Calculated properties

Crystal; Symmetry; Method; Result; observed
C5H11NO5S; P-1; r²SCAN+rVV10; "electron DOS effective mass 2.5 mₑ; effective density of states for electrons at T = 300 K 9.7e+19 cm⁻³; energy difference between the first and second conduction bands 0.35 eV; hole effective mass mh* 3.9 mₑ; valence-band density-of-states effective mass 4.6 mₑ; valence band effective density of states Nv at 300 K 2.5e+20 cm⁻³"; -
η-Fe6W6C; -; r2SCAN meta-GGA; atomic volume 12.9 A^3/atom; volume 12.56 Å³/atom (diffraction)